DFT results

Ag2 Ga1 Sr2 (space group C2/c, no. 15) by SOGGA → calculated bandgap energy 0.00 eV
Cs1 I3 Mg1(10-10) surface (space group P63/mmc, no. 194), 7.0 Å slab by HSE06 → surface energy γ 0.06 J m-2
Ga1 Se2 Te1 Y4 (space group P2/m, no. 10), neutral yttrium vacancy (next to 1 Ga, 3 Se and 2 Te), calculated in a cell of 32 atoms by HSE06 → average DOS within approximately ±0.4 eV of the Fermi level 0.281 states/eV per atom
Sr3Zn2Ga (space group P-3m1) by TM → average DOS within approximately ±0.4 eV of the Fermi level 0.667 states/eV per atom
Ge2 Se8 Si1 Sn1 (space group P-4, no. 81), substitutional arsenic impurity at the selenium site (next to 1 Ge and 1 Si), 1 in every 16 substituted by GGA-PBEsol → M_tot per cell 1 Bohr magnetons, largest atomic spin magnetic moment 0.308 Bohr magnetons
Al1 La3 Mg1 (space group Cmcm, no. 63) by r²SCAN+D3(BJ)+SOC → ΔE_f -0.19 eV/atom
C1 Cd1 F1 O3 Rb1 (space group P-6c2, no. 188), substitutional sodium impurity at the rubidium site, 1 in every 6 substituted by optB88-vdW → calculated maximum bandgap in the neighbourhood of the Fermi energy 3.091 eV, calculated electronic gap between occupied and empty levels 3.091 eV [observed: undoped C1 Cd1 F1 O3 Rb1 (P-6c2): band gap 5.35 eV (optical absorption edge)]
Ag2 F5 H2(100) surface (space group Immm, no. 71), 3.5 Å slab by LDA → average DOS within approximately ±0.2 eV of the Fermi level 0.378 states/eV per atom
Cd5 Hg2 Se2 Te8 Zn3 (space group Pm, no. 6) by PET-OMat-S (machine-learned potential) → isotropic shear modulus μ (Hill approximation) 15.58 GPa, E_VRH 41.02 GPa, max. Γ phonon freq. (computed cell) 176.9 cm⁻¹, E_mix (ref. Cd4HgSeTe4 and Zn4HgSeTe4, both R3m) 9.863 meV/atom, VRH Poisson's ratio 0.316, polycrystalline longitudinal sound velocity 3.142 km s⁻¹
As2 Ga1 Se3 Y6 (space group C2/m, no. 12), neutral arsenic antisite on the selenium site (site 1 of 2), calculated in a cell of 36 atoms by GGA-PBEsol (remark: doubtful: it relaxed to a cell whose proportions differ from the given one's by over 8%) → average DOS within approximately ±0.4 eV of the Fermi level 0.311 states/eV per atom
Nb1 S7 Se1 W3 (space group Cm, no. 8), substitutional antimony impurity at the sulfur site (site 4 of 7), 1 in every 14 substituted by r²SCAN+D3(BJ) → lattice parameter a 26.07 Å, cell parameter along the b axis 3.229 Å, unit cell dimension c 5.569 Å, mean dopant–neighbour distance over the 3 closest atoms 2.817 Å, per-atom volume change ΔV/V_0 2.911 %
Li4NpO5 (space group I4/m), neutral Li vacancy, 30-atom cell by PBEsol+U+D4 → M_tot per cell 2 Bohr magnetons, largest atomic spin magnetic moment 0.973 Bohr magnetons
Fe4 Mn1 Ni1 (space group P-1, no. 2), neutral iron vacancy (next to 9 Fe, 1 Mn and 2 Ni), vs. pure elements, 36 atoms/cell by MACE-MPA-0 (machine-learned potential) → defect formation enthalpy ΔH_f 1.71 eV
P2 S15 Se13 Sn12 Ti3 (space group Cm, no. 8), closely spaced dopants by LDA → calculated electronic gap between occupied and empty levels 0.000 eV
In8 S2 Se5 Te1 (space group P3m1, no. 156), substitutional phosphorus impurity at the sulfur site (site 1 of 2), 1 in every 6 substituted by LDA (remark: doubtful: it includes the strain energy of another functional's geometry) → energy of substitution 1.78 eV
Br1 Cl1 Cs2 F2 (space group I4mm, no. 107) by HSE06 → calculated maximum bandgap in the neighbourhood of the Fermi energy 4.290 eV, calculated electronic gap between occupied and empty levels 4.290 eV